Calculated properties

Compound  Space group  System  Method  Enthalpy of formation [eV/atom]  experiment
Co2 Hg1 O4  Fd-3m, No. 227  without spin polarization  r2SCAN  -1.02  -
CsRbO  R3m  -  r2SCAN  -1.07  -
Fe3 Li5 N4  Cmmm, No. 65  -  r2SCAN  -0.38  -
LiFe3O6  R3  -  r2SCAN+U  -1.52  -
Be1 Fe3 Sc2  P63/mmc, No. 194  -  r2SCAN  -0.11  -
Ga1 Mn3 Ni1 Zn1  P3m1, No. 156  -  PBE  0.01  -
Li1 Mn1 Ni1 O4  Imma, No. 74  -  r2SCAN+U  -1.54  -
Ni12 P7 Zr2  P-6, No. 174  -  r2SCAN  -0.78  -
TiV2Mo  Fm-3m  -  PBE  -0.01  -
Y3Al  Pm-3m  -  r2SCAN  -0.19  -
Mn2 Mo1 O5  I41/amd, No. 141  -  r2SCAN+U+rVV10  -1.92  -
Gd2MgGeO6  P21/c  -  r2SCAN  -3.08  -
TlAg3O3  P63/m  -  r2SCAN  -0.23  -
alpha-tungsten  -  without spin polarization  r2SCAN  0.00  -
NaHF2  R-3m  -  r2SCAN+rVV10  -2.41  formation enthalpy -920.5 kJ/mol (298.15 K, evaluated thermochemical table)
ferric chloride  Pnma, No. 62  -  r2SCAN+rVV10  -1.11  FeCl3 (R-3): formation enthalpy -405.5 kJ/mol, or -1.051 eV/atom (298 K)
sodium orthovanadate  P-43m, No. 215  -  r2SCAN  -2.30  Na3VO4 (phase not stated): formation enthalpy -1768 kJ/mol (298 K)
Br6 Cs2 Pb1  Fm-3m, No. 225  -  PBE  -1.13  -
rocksalt scandium nitride  Fm-3m, No. 225  -  r2SCAN  -2.18  formation enthalpy -75 kcal/mol (298 K)
C1 Cr2 N1  P-6m2, No. 187  -  PBE  -0.32  -
Br1 Pt1 S1  C2/m, No. 12  -  HSE06+D3  -0.33  -
Cs3Sn3Bi  R3c  -  r2SCAN+rVV10  -0.40  -
Ba1 I1 N2 V1  C2221, No. 20  -  r2SCAN+rVV10  -1.37  -
Li1 O5 V2  Cmcm, No. 63  -  r2SCAN+U  -2.39  -
Co6Ga2Se7S2  F222  -  r2SCAN  -0.46  -
Cd2 Mg1 O6 W1  R3, No. 146  -  HSEsol  -1.91  -
Au1 S2 Y1  R-3m, No. 166  -  r2SCAN+rVV10  -1.25  -
As4 S12 Si3  P-43m, No. 215  -  r2SCAN  -0.24  -
As1 Cr1 Mn1  P4/nmm, No. 129  -  r2SCAN+rVV10  -0.30  -
K2 O3 Pt1  C2/m, No. 12  -  PBE  -0.95  -
RbKMnCl5  P4/mmm  -  r2SCAN+U  -1.79  -
Ca2 Mn1 O6 W1  P21/c, No. 14  -  r2SCAN+rVV10  -2.84  -